Simulation summary

Q: What does r²SCAN give for Ni$_6$FeMn in Fm$\bar{3}$m, no. 225?
A: The ρ$_{0λ}$ is 9.8 10⁻¹⁶ Ω m², the resistivity–mean free path product along the most favorable axis is 9.8 10⁻¹⁶ Ω m², the ρ × λ (worst-case axis) is 9.8 10⁻¹⁶ Ω m² and the current spin polarisation (positive for majority spin) is 65 %.

Q: What does r²SCAN give for InSc$_2$Ge$_2$ in P4/mbm, no. 127?
A: The modulus of elasticity in shear is 26 GPa and the elastic modulus (E) is 71 GPa.

Q: What does PBEsol give for the (221) surface plane of HgAu$_3$ in Pm$\bar{3}$m, no. 221?
A: The surface energy is 0.8 J/m².

Q: What does r2SCAN+U give for VMnAgO$_5$ in Pbam, no. 55?
A: The enthalpy of formation is -1.7 eV per atom.

Task: estimate the r²SCAN result for the (20$\bar{2}$1) surface plane of TlPd in P6$_3$/mmc, no. 194.
Answer: WF 3.9 eV

Task: estimate the r2SCANh result for dolomite-type BaTi(BO3)2 in R-3.
Answer: enthalpy of formation -3.1 eV per atom

Task: estimate the r²SCAN result for Co5Pt in Cmmm.
Answer: modulus of elasticity in shear 105 GPa and elastic modulus (E) 270 GPa

Q: What does r2SCAN+rVV10 give for the (10$\bar{1}$0) surface plane of ScBa$_6$LiTe$_4$S$_6$ in P$\bar{3}$, no. 147?
A: The surface energy is 0.4 J/m².

Task: estimate the r²SCAN result for HfScC$_2$ in R$\bar{3}$m, no. 166.
Answer: current spin polarisation (positive for majority spin) 0.00 %, lowest intraband plasma frequency over all polarization directions 6.03 eV, free-carrier plasma frequency along the direction where it is highest 6.34 eV, ρ$_{0λ}$ 8.4 10⁻¹⁶ Ω m², resistivity–mean free path product along the most favorable axis 8.3 10⁻¹⁶ Ω m² and ρ × λ (worst-case axis) 8.6 10⁻¹⁶ Ω m²

Task: estimate the r²SCAN result for TbFe6Ge4 in R-3m, #166.
Answer: enthalpy of formation -0.2 eV per atom

Q: What does r2SCAN+rVV10 give for the (100) surface of Rb2LiSbF6 in Fm-3m?
A: The surface energy is 0.2 J/m².

Q: What does r²SCAN give for WBO4 in Amm2?
A: The modulus of elasticity in shear is 121 GPa and the elastic modulus (E) is 300 GPa.

Task: estimate the r²SCAN result for the (013) surface plane of CuCaP$_3$ in P2$_1$2$_1$2$_1$, no. 19 (remark: may be polar).
Answer: surface energy 0.7 J/m²

Task: estimate the r²SCAN result for V$_2$Bi$_{24}$O$_{41}$ in P222, no. 16.
Answer: ρ 8.81 g/cm^3, ΔE vs. competing phases -9 meV per atom and energy of cohesion 4.14 eV per atom

Q: What does Boltzmann equation in r2SCAN give for Be$_3$ZnSe$_4$ in P$\bar{4}$3m, no. 215?
A: The relative coherence contribution to the lattice thermal conductivity at 300 K (BTE, r2SCAN) is 0.64 %, the ratio of largest to smallest principal lattice thermal conductivity at 300 K from the phonon Boltzmann equation at the r²SCAN level is 1.00, the minimum over directions of the r2SCAN lattice thermal conductivity (LTC) at 300 K is 28.8 W m⁻¹ K⁻¹, the mean ratio of phonon line width to phonon frequency at 300 K (DFT-BTE, r2SCAN) is 0.50 % and the mean κ$_{lat}$ at T = 300 K obtained by solving the phonon Boltzmann equation with r2SCAN force constants is 28.81 W m⁻¹ K⁻¹.

Task: estimate the r2SCAN+rVV10 result for HgIn2Se2 in P-6m2.
Answer: ρ 6.34 g/cm^3, ΔE vs. competing phases 54 meV per atom and energy of cohesion 2.74 eV per atom

Task: estimate the r²SCAN result for Ti$_3$ScN$_4$ in Pm$\bar{3}$m, no. 221.
Answer: modulus of elasticity in shear 194 GPa and elastic modulus (E) 471 GPa

Q: What does Boltzmann equation in r2SCAN+rVV10 give for AlSi$_4$C$_4$N in R3m, no. 160 (temperature: 300, grain: 20)?
A: The mean κ$_{lat}$ at T = 300 K obtained by solving the phonon Boltzmann equation with r2SCAN force constants is 260.84 W m⁻¹ K⁻¹, the κ$_{lat}$ along the lowest-conductivity axis (T = 300 K, BTE, r²SCAN) is 204.17 W m⁻¹ K⁻¹, the ratio of largest to smallest principal lattice thermal conductivity at 300 K from the phonon Boltzmann equation at the r²SCAN level is 1.42, the mean ratio of phonon line width to phonon frequency at 300 K (DFT-BTE, r2SCAN) is 0.15 % and the average κ$_{lat}$ (r2SCAN+vdW, 300 K, grain size 20 nm) is 29.44 W m⁻¹ K⁻¹.

Q: What does r2SCAN+rVV10 give for WBSe$_3$ in R3m, no. 160?
A: The enthalpy of formation is -0.4 eV per atom.

Task: estimate the r2SCAN+U result for TiAlBeO$_4$ in Pnma, no. 62 (remark: the magnetic order is undecided).
Answer: maximum local magnetic moment 0.72 Bohr magnetons, volume magnetization μ$_{0M}$ 0.18 T and energy of the lowest non-ferromagnetic order relative to the ferromagnetic state 0.0 meV per magnetic atom

Task: estimate the r2SCAN+rVV10 result for Ge$_3$Te$_2$Se$_6$ in Cccm, no. 66.
Answer: volume per atom 31 Å³/atom

Task: estimate the r²SCAN result for AlC$_2$P in I$\bar{4}$2d, no. 122.
Answer: ρ 3.24 g/cm^3, ΔE vs. competing phases 230 meV per atom and energy of cohesion 5.69 eV per atom

Q: What does strained cells' levels (r2SCAN, without spin-orbit coupling) give for ordered Ba$_{0.5}$Ca$_{0.5}$CdSnP$_2$ in R3m, no. 160 (temperature: 600, bands: hse06, carriers: holes, doping: 19)?
A: The deformation potential constant for holes is 2.4 eV.

Q: What does r²SCAN give for ZnPt$_2$H in I$\bar{4}$m2, no. 119?
A: The volume per atom is 12 Å³/atom.

Q: What does r²SCAN give for the (011) surface of BeSiAsP in Pmm2 (remark: may be polar)?
A: The surface energy is 1.3 J/m².

Q: What does PBEsol, with HSE06's band energies give for Mo2SeS3 in P3m1?
A: The acoustic-phonon share of the inverse hole mobility 1/μ$_h$ (nearest 5%) is 50 %, the momentum scattering time of holes is 130 fs, the mobility of holes in the c direction for tetragonal, trigonal or hexagonal symmetry is 160 cm²/Vs, the mobility of holes along the most favourable axis, computed using full matrix elements is 410 cm²/Vs, the thermopower magnitude at a hole density of 10¹⁸ cm⁻³ from the same model is 390 uV/K and the hole density-of-states effective mass (HSE06 bands) is 0.70 m_e.

Q: What does HSE06 give for TiSnGe2Se6 in R3, #146?
A: The theoretical electronic band gap is 1.1 eV.

Q: What does r2SCAN+DMFT at 600 K with no U on the anions give for V$_3$N$_2$ in R$\bar{3}$c, no. 167?
A: The DMFT optical spectral weight below 0.5 eV relative to band theory is 89 %, the visible light transmittance of a 10 nm metal film (DMFT) is 21 %, the solar absorptance α$_s$ of a planar surface (DMFT) is 39 %, the absorption coefficient at a wavelength of 5000 nm from dynamical mean-field theory is 28.5 per μm, the 5000 nm optical reflectivity within DMFT is 86 % and the paramagnetic gap from the DMFT optics calculation is 0.0 eV.

Q: What does r²SCAN give for MoTe in P63/m?
A: The modulus of elasticity in shear is 9 GPa and the elastic modulus (E) is 23 GPa.

Q: What does HSE06+D3 give for CdI2-type tin(IV) selenide (temperature: 300)?
A: The lattice part of the thermal conductivity parallel to c at 300 K (Boltzmann transport theory, HSE06 hybrid DFT) is 2.10 W m⁻¹ K⁻¹.
Measurements on it find a thermal conductivity of 0.9 W/(m K) (single crystal, along c, 300 K, laser flash).

Q: What does r²SCAN give for Hf$_6$O in P$\bar{3}$1c, no. 163?
A: The K$_0$ is 134 GPa.

Q: What does r²SCAN give for Ni8Pt in Immm?
A: The maximum local magnetic moment is 0.89 Bohr magnetons, the volume magnetization μ$_{0M}$ is 0.75 T, the spin polarization ratio at the Fermi energy (absolute value) is 76 % and the energy of the lowest non-ferromagnetic order relative to the ferromagnetic state is 59 meV per magnetic atom.